According to AM05, AlB2-type TiB2 (#191) has a density of states within about 0.4 eV of the Fermi energy of 0.138 states/eV per atom.
At the LDA level, ordered VSi0.75Ge0.25S (#121) shows a density of states within about 0.4 eV of the Fermi energy of 0.671 states/eV per atom.
According to r2SCAN, Ca2Pt5AuAl4 (Cmmm) (+1.5% uniaxial strain along [001]) (remark: doubtful) has a density of states within about 0.4 eV of the Fermi energy of 0.296 states/eV per atom and a strain-induced change in total energy of 2.943 meV per atom.
At the LAK level, ZrNbN2 (P4/mmm) shows a density of states within about 0.4 eV of the Fermi energy of 0.468 states/eV per atom.
At the PBEsol level, CoPtCu10 (C2/m) (at 1.5 GPa) shows a density of states within about 0.4 eV of the Fermi energy of 0.578 states/eV per atom, an electron spin polarization in an energy window around EF of -42.60 % and a highest spin moment of any atom of 1.330 Bohr magnetons.
According to r2SCAN+D4, MgZn7Si4 (P-43m) (remark: doubtful) has a density of states within about 0.4 eV of the Fermi energy of 0.200 states/eV per atom.
According to rSCAN, FeCoPd2P2 (#115) has a density of states within about 0.4 eV of the Fermi energy of 0.532 states/eV per atom.
At the HSE06 level, Pd2AlSn3 (#224) (remark: doubtful) shows a density of states within about 0.4 eV of the Fermi energy of 0.337 states/eV per atom and a formation energy referenced to the Fm-3m phases of PdAl2 and PdSn2 of 24.65 meV per atom.
At the PBEsol+SOC level, eta-Mn3N2 (#139) (-2.4% [001] uniaxial strain) shows a density of states within about 0.4 eV of the Fermi energy of 0.524 states/eV per atom, a highest spin moment of any atom of 3.128 Bohr magnetons and a maximum absolute local orbital moment of 0.013 Bohr magnetons. Measurements on unstrained Mn3N2 (I4/mmm) find an ordered moment of 3.4 μB (for Mn, 11 K, neutron powder diffraction).
At the HISS level, CaRhSn (#129) shows a density of states within about 0.4 eV of the Fermi energy of 0.435 states/eV per atom.
At the GAM level, PdTeI2 (#11) shows a density of states within about 0.4 eV of the Fermi energy of 0.234 states/eV per atom.
According to r2SCAN+SOC, BaYAg4 (#12) has a density of states within about 0.4 eV of the Fermi energy of 0.582 states/eV per atom.
According to LDA+SOC, ordered HfS0.5Se0.5Te (#156) has a density of states within about 0.4 eV of the Fermi energy of 0.300 states/eV per atom.
At the HSE06 level, Mg6IrRh2Cu3 (#12) (at 12 gigapascals) shows a density of states within about 0.4 eV of the Fermi energy of 0.250 states/eV per atom.
At the SCAN+rVV10 level, TaNb6VSe4 (#107) shows a density of states within about 0.4 eV of the Fermi energy of 0.558 states/eV per atom.
According to MS-B86bl, NdIr2 (#227) has a density of states within about 0.4 eV of the Fermi energy of 1.655 states/eV per atom, an electron spin polarization in an energy window around EF of 63.74 % and a highest spin moment of any atom of 2.920 Bohr magnetons.
At the PBEsol+SOC level, VSi5C6 (#156) shows a density of states within about 0.4 eV of the Fermi energy of 0.189 states/eV per atom, a highest spin moment of any atom of 0.609 Bohr magnetons and a maximum absolute local orbital moment of 0.013 Bohr magnetons.
According to r2SCAN, TaAgAl (#74) has a density of states within about 0.4 eV of the Fermi energy of 0.507 states/eV per atom and a frequency of the highest optical mode at Γ in the computed cell of 473.0 cm-1.
At the MS-B86bl level, Pt2InF8 (C2/m) (+1% biaxial strain in the (010) plane) shows a density of states within about 0.4 eV of the Fermi energy of 0.232 states/eV per atom.
According to r2SCAN+SOC, In4B2As3Sb3 (P3m1) has a density of states within about 0.4 eV of the Fermi energy of 0.116 states/eV per atom.
At the HISS+SOC level, NbPt3S8 (#164) (at the lattice parameters of NbSn3S8) shows a density of states within about 0.4 eV of the Fermi energy of 0.266 states/eV per atom.
At the LDA level, Zr3AgAu5Al3 (Imm2) shows a density of states within about 0.4 eV of the Fermi energy of 0.341 states/eV per atom.
According to TPSS, Ti4MoWC4 (Pm) has a density of states within about 0.4 eV of the Fermi energy of 0.424 states/eV per atom.
At the r2SCAN level, NaLi2O9 (#44) shows a density of states within about 0.4 eV of the Fermi energy of 0.250 states/eV per atom, a frequency of the highest optical mode at Γ in the computed cell of 1103 cm-1 and a formation energy referenced to the Imm2 phases of LiO3 and NaO3 of 1.764 meV per atom.
At the PBEsol level, MnNi5 (#10) shows a density of states within about 0.4 eV of the Fermi energy of 1.301 states/eV per atom, an electron spin polarization in an energy window around EF of -12.38 % and a highest spin moment of any atom of 3.027 Bohr magnetons.
According to SG4, Pd5Pb7 (I4mm) (on the lattice of Pd5Sn7) has a density of states within about 0.4 eV of the Fermi energy of 0.420 states/eV per atom.
According to r2SCAN, Pb2GeSn (R-3m) has a density of states within about 0.4 eV of the Fermi energy of 0.193 states/eV per atom.
According to PBEsol, ZrCo5 (#216) has a density of states within about 0.4 eV of the Fermi energy of 1.353 states/eV per atom, an electron spin polarization in an energy window around EF of -67.81 %, a G_VRH of 82.36 GPa, an isotropic Young's modulus in the Voigt–Reuss–Hill (VRH) scheme of 218.3 GPa, an elastic constant C11 of 304.2 GPa and an elastic constant C12 of 160.8 GPa.
At the LDA level, Fe3Co2Ni (#10) shows a density of states within about 0.4 eV of the Fermi energy of 1.151 states/eV per atom, an electron spin polarization in an energy window around EF of -51.61 % and a highest spin moment of any atom of 2.551 Bohr magnetons.
According to rSCAN, SrSi2 (P-3m1) has a density of states within about 0.4 eV of the Fermi energy of 0.195 states/eV per atom.
According to TM, CuS (#186) has a density of states within about 0.4 eV of the Fermi energy of 0.794 states/eV per atom.
At the OFR2 level, NbTaSi (I4/mmm) shows a density of states within about 0.4 eV of the Fermi energy of 0.538 states/eV per atom.